formula; symmetry; case; functional; remark; result; lab value
cubic perovskite calcium manganese oxide; -; -; PBE; -; maximum local spin moment 2.636 Bohr magnetons; CaMnO3 (orthorhombic perovskite, Pnma): ordered moment 2.75 μB (for Mn)
Cu₂ReBr₆; -; 2D slab; HSE06; -; maximum local spin moment 2.626 Bohr magnetons; -
CdMnTe₂; No. 8; +3.6% [010] uniaxial strain; r²SCAN; -; maximum local spin moment 4.228 Bohr magnetons; -
BaMnO3; P63cm; +1% uniaxial strain along [0001]; PBE; -; maximum local spin moment 2.671 Bohr magnetons; BaMnO3 (P63cm): ordered moment 1.31 μB (for Mn, at 1.7 K, by neutron diffraction, on a powder)
NaMnAs; P4/nmm; +2.4% biaxial strain in the (110) plane; LDA; -; "maximum local spin moment 3.106 Bohr magnetons; strain energy 6.018 meV per atom; average in-plane normal stress (+ tensile, − compressive) 2.080 GPa"; unstrained NaMnAs (PbFCl type, P4/nmm): ordered moment 4.01 μB (for Mn, extrapolated to 0 K)
calcite-type vanadium(III) borate; -; -; SCAN; -; maximum local spin moment 1.899 Bohr magnetons; -
Gd3Fe4Ge4; Immm; -; PBE+U; -; maximum local spin moment 6.970 Bohr magnetons; -
Mg2CoV2O8; Cmce; -; r²SCAN; -; maximum local spin moment 2.660 Bohr magnetons; -
Cs2AgVO4; Cmc21; -; PBE+U; -; maximum local spin moment 0.000 Bohr magnetons; -
Fe₃TeO₆; No. 146; -; PBE+U; -; maximum local spin moment 4.114 Bohr magnetons; -
AuFeOS; R3m; +2.4% biaxial strain in the (0001) plane; r²SCAN; -; maximum local spin moment 2.067 Bohr magnetons; -
Cu5Co4Ni; P4/mmm; -; PBEsol; -; maximum local spin moment 1.481 Bohr magnetons; -
CsCrP₂Se₇; No. 5; [100] axis strained by +1%, remaining dimensions unchanged; PBEsol; -; maximum local spin moment 2.874 Bohr magnetons; -
RbGaMnO₄; No. 44; -; PBE+U; -; maximum local spin moment 3.130 Bohr magnetons; -
AuAlMn₃O₈; No. 8; -; vdW-DF-cx; -; maximum local spin moment 2.693 Bohr magnetons; -
Ta₃VS₁₀; No. 99; at p = 1 GPa; vdW-DF-cx; doubtful; maximum local spin moment 0.555 Bohr magnetons; -